DFT results

Q: What does N12 give for Pt1 Ti3 (Pm-3n, cubic)?
A: The density of electronic states g(E) within roughly 0.4 eV on either side of the Fermi level is 1.260 states/eV per atom.

Q: What does HSE06 give for the (11-20) facet of Ag1 Co3 (P-6m2, hexagonal) (t_film = 6.4 Å)?
A: The calculated energy gap is 0.00 eV.

Q: What does LDA give for I4 Li1 Mn1 Na1 (I-4, tetragonal)?
A: The net magnetic moment μ is 0.71 μB/atom.

Q: What does r2SCAN+SOC give for the (110) surface of RuRh4Al5 (P4/mmm) (8.4 Å film)?
A: The vacuum work function is 4.79 eV.

Q: What does HISS give for Cs2SnHgBr6 (R-3)?
A: The calculated energy gap is 1.10 eV.

Q: What does r2SCAN give for a neutral Sr vacancy in SrB2MnO6 (R-3) (40-atom cell)?
A: The net spin magnetic moment per cell is 10 μB and the maximum spin magnetic moment on a single atom is 2.728 μB.

Q: What does MGGAC give for RhTeBr (P3m1)?
A: The conduction-band effective mass is 0.90 m0.

Task: estimate the HSE06 result for the (110) facet of Al1 Ca3 Mg2 (P4/mmm, tetragonal) (t_film = 10.8 Å) (remark: doubtful: it includes the strain energy of another functional's geometry).
Answer: specific surface energy 0.66 J m⁻²

Task: estimate the r2SCAN result for a neutral Co vacancy (next to 2 Co, 4 Fe and 6 Pd) in Fe2Co3Pd3 (P-4m2) (32-atom cell).
Answer: density of electronic states g(E) within roughly 0.4 eV on either side of the Fermi level 0.643 states/eV per atom, degree of spin polarisation around EF -60.05 %, net spin magnetic moment per cell 49.71 μB and maximum spin magnetic moment on a single atom 3.389 μB

Q: What does PBEsol give for Cs1 I1 O3 (R3m, rhombohedral) (biaxially strained by -1.6% in the (0001) plane)?
A: The lattice parameter a is 6.409 angstrom and the lattice parameter c is 8.064 angstrom.
When unstrained Cs1 I1 O3 (R3m) is measured, a = 6.605, c = 8.087 Å (296 K, diffraction).

Task: estimate the r2SCAN result for a neutral vacancy on the Te sublattice (next to 4 Zn) in Cd1 Hg3 Te8 Zn4 (Pmm2, orthorhombic) (32 atoms per supercell).
Answer: average outward relaxation of the first-neighbor shell around the defect -0.078 angstrom and maximum host-atom displacement 1.617 angstrom

Q: What does HSE06 give for Hf3 N7 Zr4 (C2/m, monoclinic)?
A: The density of electronic states g(E) within roughly 0.4 eV on either side of the Fermi level is 0.278 states/eV per atom.

Q: What does LDA give for a neutral Au-on-Ag antisite defect in Ag2 Au9 Mn1 (P4/mmm, tetragonal) (24 atoms per supercell) (remark: not the ground state)?
A: The density of electronic states g(E) within roughly 0.4 eV on either side of the Fermi level is 0.369 states/eV per atom, the degree of spin polarisation around EF is -22.05 %, the net spin magnetic moment per cell is 8.826 μB and the maximum spin magnetic moment on a single atom is 4.086 μB.

Q: What does MACE-MPA-0 (machine-learned potential) give for the (10-10) facet of Mg1 Pd3 Sc2 (P-3m1, trigonal) (t_film = 4.0 Å)?
A: The specific surface energy is 1.26 J m⁻².

Task: estimate the r2SCAN result for the (010) surface of CdZnTe2 (Pmc21) (7.7 Å film).
Answer: specific surface energy 0.26 J m⁻²

Q: What does vdW-DF3-opt1 give for the (100) surface of InGa4As5 (I-4m2) (8.1 Å film)?
A: The IP is 5.08 eV.